Within optB88-vdW, SrMg7O8 (P3m1) is found to have an average volume per atom of 13.3 A^3/atom.
In experiments on ZnTe (P63mc), the volume is 27.59 Å³/atom (diffraction). wurtzite zinc telluride (P63mc) was studied in GGA-PBEsol, where its average volume per atom equals 27.9 A^3/atom.
Y4S3O4 (Amm2) was studied in SevenNet-0+D3(BJ) (machine-learned potential), where its heat of formation equals -3.01 eV per atom.
Within GGA-PBEsol, AuAlS2 (P3m1) is found to have a calculated lowest direct bandgap of 1.321 eV.
Ge3C (C2/m) was studied in GGA-PBEsol (remark: without LO-TO splitting), where its highest Γ-point phonon frequency equals 649 1/cm.
LaAsO3 (R3m) was studied in r²SCANh, where its calculated lowest direct bandgap equals 5.376 eV.
Within r2SCAN meta-GGA, Pb4S2SeTe (P4mm) is found to have an average volume per atom of 30.0 A^3/atom.
Within GGA-PBEsol, MgCdSi2P4 (I-4) is found to have an incompressibility of 80 GPa.